First-principles data

Experiment gives the (110) surface of AlSb (F-43m) an electron affinity of 3.6 eV (single crystal, (110) face, 300 K). With hybrid DFT (HSE06), we obtain for the (110) surface of AlSb (space group F-43m) (6.5 Å film) an EA of 4.72 eV.
Calculations on orthorhombic SrH4O3 (space group Pmc21, No. 26) with HSE06@PBE yield a calculated max. energy gap near EF of 6.247 eV and a calculated energy gap between occupied and unoccupied states of 6.247 eV.
With DFT (r2SCAN), we obtain for orthorhombic IrPtGeSi(100) surface (space group Pmn21, No. 31) (thickness t = 10.8 Å) a WF of 4.91 eV.
With PBE+D3(BJ), we obtain for monoclinic AgAl5(001) surface (space group P2/m, No. 10) (thickness t = 13.9 Å) a density of states within about 0.2 eV of the Fermi energy of 0.418 states/eV per atom.
With LAK, we obtain for the (11-20) surface of B2NP (space group R3m) (5.8 Å film) an EA of 4.07 eV.
Calculations on LiMgPdSn-type VFeCoAl with DFT (PBEsol) yield a net spin moment of 0.23 μB/atom.
In experiments on NaS (R-3m), the volume is 26.23 Å³/atom (diffraction). Calculations on β-disodium disulfide with DFT (PBEsol) yield a volume per atom of 21.6 Å3/atom.
In the lab, SiO2 (quartz, P3121) shows a mean surface energy of 0.78 J/m² (powder). With DFT (PBE), we obtain for α-quartz silicon(IV) oxide(0001) surface (space group P3121, No. 152) (thickness t = 7.3 Å) (remark: doubtful: it includes the strain energy of another functional's geometry) a surface energy of 2.23 J m⁻².